Computed values

crystal	space group	method	result	expt.
HfSnSe3	Pnma	r²SCAN+rVV10	elastic tensor component C11 36.4 GPa; elastic tensor component C12 20.1 GPa; elastic tensor component C13 19.2 GPa; elastic tensor component C22 97.9 GPa; elastic tensor component C23 13.6 GPa; elastic tensor component C33 36.5 GPa	-
V3Ni20B6	#225	r2SCAN	elastic tensor component C11 395 GPa; elastic tensor component C12 188 GPa; elastic tensor component C44 110 GPa	-
ZrNbBi	#139	r2SCAN	elastic tensor component C11 120 GPa; elastic tensor component C12 110 GPa; elastic tensor component C13 82.3 GPa; elastic tensor component C33 229 GPa; elastic tensor component C44 23.1 GPa; elastic tensor component C66 105 GPa	-
Ni12Ga3Si	P4/mmm	r2SCAN	elastic tensor component C11 292 GPa; elastic tensor component C12 172 GPa; elastic tensor component C13 170 GPa; elastic tensor component C33 292 GPa; elastic tensor component C44 137 GPa; elastic tensor component C66 137 GPa	-
Mn2TiV3(PO4)6	P1	r²SCAN+U	elastic tensor component C44 60.2 GPa; elastic tensor component C55 55.5 GPa; elastic tensor component C66 60.9 GPa; elastic tensor component C14 -6.1 GPa; elastic tensor component C15 -2.1 GPa; elastic tensor component C16 0.7 GPa	-
cristobalite SiO2	#92	r2SCAN	elastic tensor component C11 58.5 GPa; elastic tensor component C12 4.3 GPa; elastic tensor component C13 -8.8 GPa; elastic tensor component C33 46.8 GPa; elastic tensor component C44 75.3 GPa; elastic tensor component C66 27.9 GPa	C11 59.4 GPa (single crystal, Brillouin scattering), C12 3.8 GPa (single crystal, Brillouin scattering), C13 -4.4 GPa (single crystal, Brillouin scattering), C33 42.4 GPa (single crystal, Brillouin scattering), C44 67.2 GPa (single crystal, Brillouin scattering), C66 25.7 GPa (single crystal, Brillouin scattering)
Cu8Ga2Si	#12	r2SCAN	elastic tensor component C46 3.3 GPa	-
Ba2Ni2Ga3	#12	r2SCAN	elastic tensor component C46 2.9 GPa	-
KLiMnO2	#12	r²SCAN+U	elastic tensor component C46 -0.6 GPa	-
Rh6Zn5Sb	#71	r2SCAN	elastic tensor component C11 324 GPa; elastic tensor component C12 152 GPa; elastic tensor component C13 111 GPa; elastic tensor component C22 278 GPa; elastic tensor component C23 150 GPa; elastic tensor component C33 318 GPa	-
CaPdGe	#44	r2SCAN	elastic tensor component C44 40.0 GPa; elastic tensor component C55 44.9 GPa; elastic tensor component C66 31.3 GPa	-
Zn4V2O9	#165	r2SCAN	elastic tensor component C11 291 GPa; elastic tensor component C12 156 GPa; elastic tensor component C13 97.5 GPa; elastic tensor component C33 283 GPa; elastic tensor component C44 31.9 GPa; elastic tensor component C14 15.7 GPa	-